* zinc-blende CuBr: PBEsol a 5.585 Å, theoretical density 5.470 g/cm³, average nearest-neighbor distance 2.418 Å, mean bond length at the Cu site for 4-fold coordination 2.418 Å [expt.: a = 5.691 Å (sphalerite, 298 K), density 5.05 g/cm³]
* VTaC2 (space group P4/mmm, #123), W substitutional on vanadium, 25% W doping: r²SCAN a 3.085 Å, c-axis length 4.354 Å, average distance from the dopant site to its 6 nearest neighbors 2.198 Å, volume change per atom 1.421 %
* α-MgCl2: PBE+D3(BJ) a 3.624 Å, c-axis length 17.60 Å, theoretical density 2.369 g/cm³, average nearest-neighbor distance 2.504 Å, mean interlayer distance 5.866 Å [expt.: a = 3.632, c = 17.795 Å (chloromagnesite, 298 K, X-ray diffraction), density 2.33 g/cm³ (given as specific gravity)]
* Zn3Ti2Ge3 (space group C2/m, #12), Li substitutional on Zn (next to 6 Ge, 4 Ti and 2 Zn), 1 in every 9 substituted: PBEsol a 9.335 Å, cell length b 3.713 Å, c-axis length 7.481 Å, average distance from the dopant site to its 12 nearest neighbors 2.774 Å, volume change per atom -0.184 %
* rock-salt KCl (space group Fm-3m, #225): PBE a 6.359 Å, theoretical density 1.926 g/cm³, average nearest-neighbor distance 3.179 Å, mean bond length at the K site for 6-fold coordination 3.179 Å [expt.: a = 6.293 Å (diffraction calibration standard), density 1.987 g/cm³ (rock salt, single crystal, 298 K, X-ray density)]
* HfGeTe4 (space group Cmc2_1, #36): PBE+D3(BJ) a 3.965 Å, cell length b 15.57 Å, c-axis length 10.88 Å [expt.: a = 3.979, b = 15.953, c = 10.973 Å (290 K, diffraction, on the paper's own axes)]
* Y2O3 (space group R-3c), La substituting for Y, 1 in 12: PBEsol a 5.785 Å, c-axis length 14.99 Å, average distance from the dopant site to its 6 nearest neighbors 2.414 Å, volume change per atom 1.466 %
* BaSnF4 (space group P4/nmm): PBE+D3(BJ) a 4.405 Å, c-axis length 10.88 Å, theoretical density 5.223 g/cm³, average nearest-neighbor distance 2.347 Å, mean interlayer distance 10.88 Å [expt.: a = 4.352 Å (298 K, neutron powder diffraction), density 5.15 g/cm³ (tetragonal, X-ray density)]
* TiHfCN (space group R3m), Zr substituting for Hf (next to 6 N), 25% Zr: PBEsol a 3.134 Å, c-axis length 30.42 Å, average distance from the dopant site to its 6 nearest neighbors 2.246 Å, volume change per atom 0.439 %
* rhombohedral BiFeO3 (space group R3c), Mn substituting for Fe, 1 in 6: PBE a 5.613 Å, c-axis length 14.02 Å, average distance from the dopant site to its 6 nearest neighbors 2.014 Å, volume change per atom -0.195 %
* ZrSi5C6 (space group R3, #146), N substitutional on C (site 4 of 4), 4.17% N doping: PBE a 5.568 Å, c-axis length 15.14 Å, average distance from the dopant site to its 4 nearest neighbors 2.038 Å, volume change per atom -0.339 %
* ZrVSe4 (space group Pc, #7): PBEsol a 6.238 Å, cell length b 6.322 Å, c-axis length 6.541 Å
* VTiO4 (space group Cmmm, #65): PBEsol a 6.440 Å, cell length b 6.501 Å, c-axis length 2.875 Å, theoretical density 4.492 g/cm³, average nearest-neighbor distance 1.919 Å, shortest interatomic distance 1.909 Å
* Na3BiSe4 (space group I-43m, #217): r²SCAN a 7.528 Å
* In2Ga4N3As3 (space group P3m1, #156), C substitutional on N (site 3 of 3), 16.7% C doping: PBE a 3.708 Å, c-axis length 18.93 Å, average distance from the dopant site to its 4 nearest neighbors 2.175 Å, volume change per atom -0.649 %
* SnSiO4 (space group Cmmm, #65), Sb substitutional on Sn, 1 in every 4 substituted: LDA a 6.274 Å, cell length b 6.413 Å, c-axis length 2.948 Å, average distance from the dopant site to its 6 nearest neighbors 2.071 Å, volume change per atom 1.838 %
* α-hexacelsian (BaAl2Si2O8), Ge substitutional on Si, 1 in every 6 substituted: PBEsol a 5.319 Å, c-axis length 7.878 Å, average distance from the dopant site to its 4 nearest neighbors 1.745 Å, volume change per atom 1.101 %
* R8 Ge (space group R-3): PBE a 10.01 Å, c-axis length 5.981 Å
* InGaSSe, Te substitutional on Se in a sheet, 1 in every 9 substituted: PBE a 3.863 Å, z_max − z_min of the atomic positions 5.372 Å, average distance from the dopant site to its 3 nearest neighbors 2.800 Å, per-atom area change ΔA/A0 0.786 %
* Ir3Pt (space group Cmmm), Au substituting for Pt, 1 in 8: PBE a 5.506 Å, cell length b 7.792 Å, c-axis length 2.767 Å, average distance from the dopant site to its 12 nearest neighbors 2.783 Å, volume change per atom 0.407 %
* Ga6P3AsSb2 (space group Pm, #6), S substitutional on P (site 2 of 3), 1 in every 6 substituted: PBEsol a 7.043 Å, cell length b 4.061 Å, c-axis length 9.813 Å, average distance from the dopant site to its 4 nearest neighbors 2.513 Å, volume change per atom 1.037 %
* HfSnS2Se2 (space group P3m1, #156): r2SCAN+D3(BJ) a 3.716 Å, c-axis length 12.15 Å
* ZnSnO3 (space group C2/m, #12), Ga substitutional on Zn, 1 in every 6 substituted: PBE a 11.46 Å, cell length b 3.274 Å, c-axis length 8.493 Å, average distance from the dopant site to its 4 nearest neighbors 1.904 Å, volume change per atom 1.627 %
* CaCo2O4 (space group Cmcm): LDA a 2.897 Å, cell length b 9.328 Å, c-axis length 9.346 Å